With rVV10, we obtain for alpha-oxygen (C2/m, monoclinic) (input structure in space group C2/m) a bulk modulus of 5 GPa. When O (C2/m) is measured, the bulk modulus is 3.6 GPa (at 8 K, from the isothermal compressibility).

With rVV10, we obtain for triclinic C<sub>6</sub>H<sub>14</sub>N<sub>2</sub>O<sub>10</sub> (P-1, triclinic) a volume of 8.3 Å³/atom. Measurements on C6H14N2O10 (P-1) find a volume of 8.50 Å³/atom (93 K, diffraction).

With PET-OMat-S (machine-learned potential), we obtain for trigonal CoRu<sub>7</sub>Mo<sub>2</sub> (P3m1, trigonal) a bulk modulus of 261 GPa.

Calculations on orthorhombic Li<sub>2</sub>RbBrCl<sub>2</sub> (Immm, orthorhombic) (+1.6% axial strain in the [010] direction) with N12-SX yield a mean electron effective mass of 0.41 m_e.

With DFT-HSE06, we obtain for tetragonal GaPd<sub>2</sub>Fe (P4/mmm, tetragonal) a calculated band gap of 0.00 eV.

Calculations on La2Sc3GaN6 (Pm) with DFT-PBEsol yield a formation energy of -1.37 eV/atom.

Calculations on monoclinic SnRhTe (P2<sub>1</sub>/c, monoclinic) with DFT-r2SCAN yield a formation energy of -0.53 eV/atom.

Calculations on monoclinic Au<sub>2</sub>GeSe<sub>3</sub> (Cm, monoclinic) with vdW-DF3-opt2 yield a volume of 24.7 Å³/atom.

With DFT-PBEsol, we obtain for tetragonal Al<sub>3</sub>Rh<sub>4</sub>Mg (P4/mmm, tetragonal) a calculated band gap of 0.00 eV.

Calculations on cubic AuMgSb (F-43m, cubic) ((001) plane strained biaxially by -2%) with DFT-HSE06 yield a volume of 22.2 Å³/atom.

Calculations on MnRh (Pm-3m) (spins up-up-down) with AM05 yield a net magnetic moment of 0.67 μB/atom.

With HSE06+D3(BJ), we obtain for triclinic C<sub>10</sub>H<sub>18</sub>Br<sub>2</sub>N<sub>4</sub>S<sub>2</sub>Sn (P-1, triclinic) a calculated band gap of 4.56 eV.

Calculations on orthorhombic AlCu<sub>2</sub> (Immm, orthorhombic) with DFT-PBEsol yield a density of states within about 0.2 eV of the Fermi level of 0.240 states/eV per atom, a mean Fermi velocity of 10.35 10⁵ m/s, a shear modulus (Hill average) of 44.54 GPa, a Young's modulus (Hill average) of 121.1 GPa, a Poisson's ratio (Hill average) of 0.360 and a longitudinal speed of sound in a polycrystal of 5.410 km/s.

Calculations on cubic neon (Fm-3m, cubic) with DFT (LDA) yield a mean electron effective mass of 0.77 m_e. When Ne (solid, Fm-3m) is measured, the electron mass is 0.5 m_e (from Wannier series of CH3I impurity, impurity exciton spectra).

With HSE06+D3(BJ), we obtain for triclinic C<sub>5</sub>H<sub>9</sub>NO<sub>3</sub>S (P1, triclinic) (under 4.5 GPa) (remark: without LO-TO splitting) a highest zone-center phonon frequency of 3493 cm-1. In experiments on C5H9NO3S (P1) at ambient pressure, the highest zone-centre phonon is 3390 cm⁻¹ (FTIR).

With DFT-PBEsol, we obtain for Cs2GeF6 (Fm-3m) a lattice constant a of 8.926 Å, a density of 4.226 g/cm³ and a mean distance to the nearest neighbour of 2.124 Å. As measured, it has a = 9 Å (Debye-Scherrer X-ray powder diffraction) and a density of 4.1 g/cm³ (298 K).